{"formula": "As₃In₄N", "sg": "P3m1", "case": "pressure: 4.5 GPa", "xc": "hybrid DFT (HSE06)", "DOS within ~0.2 eV of E_F [states/eV per atom]": 0.049}
{"formula": "KNaLi2Te2", "sg": "P4mm", "xc": "DFT (r2SCAN)", "hole eff. mass (directional harmonic avg.) [mₑ]": 0.634}
{"formula": "AlGaO₃", "sg": "P2₁/m", "xc": "MACE-MPA-0 (machine-learned potential)", "formation energy [eV atom⁻¹]": -2.54}
{"formula": "CaRuSe₆Sr₂", "sg": "I4/m", "xc": "DFT (r2SCAN)", "remark": "without LO-TO splitting", "highest phonon wavenumber at q = 0 (without LO–TO splitting) [cm⁻¹]": 265}
{"formula": "Pb4SeS2Te", "sg": "C2/m", "xc": "hybrid DFT (HSE06)", "average bond length from S to its 6 closest atoms [Å]": 3.010, "average bond length from Se to its 6 closest atoms [Å]": 3.103}
{"formula": "B₆Hf₂Ti", "sg": "P6/mmm", "xc": "r2SCAN-L", "formation energy [eV atom⁻¹]": -1.00}
{"formula": "BiSbSc₂Se₄Te₂", "sg": "Cm", "xc": "evGW0@PBEsol", "theoretical energy gap [eV]": 1.33}
{"formula": "calcium oxide", "sg": "P6₃/mmc", "experimental value": "CaO (Fm-3m): volume = 13.92 Å³/atom (298 K, diffraction)", "xc": "vdW-DF2", "atomic volume [Å^3/atom]": 17.4}
{"formula": "IrPTe", "sg": "P2₁3", "xc": "DFT (PBEsol)", "atomic volume [Å^3/atom]": 18.2}
{"formula": "CaO₄Ru", "sg": "I4₁/a", "case": "+1% (001) biaxial strain", "xc": "vdW-DF-cx", "net magnetization [μ_B/atom]": 0.00}
{"formula": "As₃In₆P₂Sb", "sg": "P-4m2", "xc": "PET-OMAD-S+D3(BJ) (machine-learned potential)", "softest optical mode frequency at q = 0 (negative if unstable) [cm⁻¹]": 32.32}
{"formula": "Ni3N", "sg": "P-6m2", "xc": "PET-OMat-S (machine-learned potential)", "B_0 [GPa]": 212}
{"formula": "kotulskite (PdTe)", "sg": "P63/mmc", "experimental value": "volume = 21.17 Å³/atom (diffraction)", "xc": "PET-OMat-S (machine-learned potential)", "atomic volume [Å^3/atom]": 22.0}
{"formula": "C₄Si₃Ti", "sg": "P-4m2", "xc": "DFT (PBEsol)", "remark": "doubtful: two programs disagree under PBEsol", "in-plane (⊥ c) lattice thermal conductivity at 300 K [W/m·K]": 147.4, "mean phonon thermal conductivity κ_ph at 300 K, excluding phonon-isotope scattering [W/m·K]": 130.1}
{"formula": "NaLaGeO4", "sg": "P4/nmm", "xc": "PET-OMat-S (machine-learned potential)", "B_0 [GPa]": 116}
{"formula": "ordered KSrAs₀.₅P₀.₅", "sg": "P-4m2", "case": "fixed K₂Ba₂AsP cell", "xc": "DFT (PBEsol)", "remark": "without LO-TO splitting", "highest phonon wavenumber at q = 0 (without LO–TO splitting) [cm⁻¹]": 173}